First-principles data

Within SCAN, ZnCdAsCl (space group No. 187) is found to have a DOS near E_F (about ±0.2 eV) of 0.211 states/eV per atom and an average v_F of 4.120 10⁵ m/s.
Within DFT (PBE), ordered Sn0.125Si0.875 (space group No. 215) (+1% (001) biaxial strain) is found to have a mean atomic volume of 22 A^3/atom.
zinc blende boron phosphide (-0.5% [111] uniaxial strain) was studied in DFT (PBEsol), where its mean atomic volume equals 12 A^3/atom. In experiments on unstrained BP (F-43m), the volume is 11.68 Å³/atom (diffraction).
ferric oxychloride (space group No. 13) (-0.5% [100] uniaxial strain) was studied in rVV10, where its net magnetization equals 0.0 μB per atom.
Within PET-OMat-S (machine-learned potential), cubic lanthanum aluminum oxide (+1% (111) biaxial strain) is found to have an elastic strain energy of 2.949 meV/atom and a mean in-plane stress (negative in compression) of 4.199 GPa.
TiV3O8 (space group No. 71) was studied in PET-OMat-S (machine-learned potential), where its total energy with respect to the Cmmm-ordered phase equals -1.467 meV/atom.
Within DFT (PBEsol), MgAuSn (space group No. 216) (using the MgCuSn cell parameters) is found to have an elastic stiffness c44 of 39.44 GPa, a Poisson's ratio (Voigt–Reuss–Hill average) of 0.385, an aggregate compressional wave velocity V_P of 4.427 km s⁻¹, a polycrystalline transverse sound velocity of 1.912 km s⁻¹ and a θ_D from the mean sound velocity of 239.3 K.
Within DFT (PBEsol), ordered HgS0.5Te0.5 (space group No. 115) is found to have a mean atomic volume of 30 A^3/atom.